Computed values

With HSE06, we obtain for Mg2Zn3SSe4 (R3m, no. 160) a calculated minimum direct band gap of 2.639 eV.

Calculations on Co4Ni (I4/m) with LDA (remark: doubtful: it includes the strain energy of another functional's geometry) yield a ΔEf of 0.0 eV/atom.

With PBEsol, we obtain for Lu2WO6 (I-42m) an elastic modulus C33 of 233.3 GPa, an elastic modulus C44 of 41.09 GPa, a νH of 0.351, a polycrystalline longitudinal sound velocity of 4.871 km s⁻¹, a transverse acoustic velocity vT in polycrystalline form of 2.335 km s⁻¹ and a Debye temperature (elastic) of 329.0 K.

Calculations on Si (P21/m) (at 8 GPa) with HSE06 yield a calculated minimum direct band gap of 0.733 eV. Experimentally, Si (Fd-3m) at ambient pressure has a smallest direct gap of 3.4 eV (300 K).

With HSE06, we obtain for NaScCdF6 (P3) a ΔEf of -3.2 eV/atom.

With r2SCAN, we obtain for La2PtPb3 (Imm2, no. 44) a cell volume per atom of 30 Å³ per atom.

Calculations on CdTe (P42/mnm, no. 136) with PBEsol (remark: without LO-TO splitting) yield a highest Γ-point phonon frequency of 162 1/cm. In experiments on CdTe (F-43m), the highest zone-centre phonon is 141 cm⁻¹ (Raman scattering).

Calculations on HgIn2SnI4 (C2/m) with HSE06 yield a cell volume per atom of 40 Å³ per atom.